Computed values

- rock-salt GaN (Fm-3m), +1% uniaxial strain along [001]: GFN1-xTB (tight binding) average volume per atom 11.1 Å³ per atom; vs experimental value: unstrained GaN (P63mc): volume = 11.52 Å³/atom (diffraction)
- tetragonal Ti3C2N (I4/mmm): r²SCAN average volume per atom 9.9 Å³ per atom
- tetragonal zinc lead phosphide (ZnPbP2) (P-4m2): LAK average volume per atom 25.2 Å³ per atom
- trigonal LaY2NC2 (P-3m1), -2% equibiaxial strain in (0001): GGA-PBEsol average volume per atom 16.1 Å³ per atom